* Zr3O (R-3c): DFT-r2SCAN volume 18.0 Å³/atom; vs expt.: volume = 17.83 Å³/atom (diffraction)
* Mg₃Pd₄As (C2/m): DFT-PBEsol volume 15.4 Å³/atom
* Rb₄K₄Ag₄AsP₃ (Cm): PET-OMAD-S+D3(BJ) (machine-learned potential) volume 27.0 Å³/atom
* Ag₂Al₂TeSe₃ (C2): DFT-r2SCAN volume 26.0 Å³/atom
* Co3CuNi (Cm): DFT-r2SCAN volume 10.9 Å³/atom
* Ca3Sn (P63/m): DFT-r2SCAN volume 31.6 Å³/atom
* Y₃ScRu₆Ni₂ (R3m): DFT-PBEsol volume 16.3 Å³/atom
* MgBe₂P₂ (P-3m1): SevenNet-0+D3(BJ) (machine-learned potential) volume 13.7 Å³/atom
* Hf₄RhPd (Cmmm): PET-MAD-S 1.6 (machine-learned potential) volume 18.9 Å³/atom
* Ti₃Ir₂NiGa₃ (P-62m): r²SCAN+rVV10 volume 14.4 Å³/atom
* CrB₄ (Pnnm): DFT-PBEsol volume 7.2 Å³/atom; vs expt.: CrB4 (Immm): volume = 7.45 Å³/atom (diffraction)
* HfLi₄Hg (C2/m): DFT-HSE06 volume 18.7 Å³/atom
* Ta₃Nb₃Mo₂ (R-3m): r²SCAN+SOC volume 17.3 Å³/atom
* PdAgO₂ (P2/m): DFT-r2SCAN volume 13.2 Å³/atom
* SrLa₄ (I4/mmm): DFT-PBEsol volume 36.7 Å³/atom
* TaNbV₂Ni₁₂ (Fmm2): DFT-PBEsol volume 11.3 Å³/atom
* Ca₂Zn₂SiGe (P-6m2): DFT-r2SCAN volume 21.3 Å³/atom
* Cr₂FeAl (F-43m): DFT-r2SCAN (remark: doubtful) volume 12.6 Å³/atom
* Na₂PdH₆ (Fm-3m): PET-OMat-S (machine-learned potential) volume 10.9 Å³/atom
* TiHf₈ (P6/mmm): DFT-PBEsol volume 20.8 Å³/atom
* UFe2Si2 (I4/mmm): DFT-r2SCAN (remark: doubtful) volume 14.5 Å³/atom
* W₂ReS₅Se (Cm): rev-vdW-DF2 volume 18.2 Å³/atom
* LiO (P-6m2): r²SCAN50 volume 7.9 Å³/atom; vs expt.: LiO (P63/mmc): volume = 8.47 Å³/atom (diffraction)
* MgHf3N (R-3m): DFT-r2SCAN volume 17.5 Å³/atom
* Hg₂Mg₃Se₃Te₂ (Cm): DFT-r2SCAN volume 30.1 Å³/atom
* Cd4S2TeSe (I-4): vdW-DF3-opt2 volume 28.6 Å³/atom
* Ta₄MoRuC₂N₄ (Cm): DFT-PBEsol volume 11.2 Å³/atom
* Pt₂GaSi (P2₁/m): DFT-PBEsol volume 15.3 Å³/atom
* Zn₂Si (Fm-3m): TM volume 16.1 Å³/atom
* PdSiGe₂P₂ (P1): PET-MAD-S 1.6 (machine-learned potential) volume 18.2 Å³/atom
* RhAsS (P2₁3): DFT-PBEsol volume 15.9 Å³/atom
* Sc2Ag3 (I4/mmm): DFT (LDA) volume 18.0 Å³/atom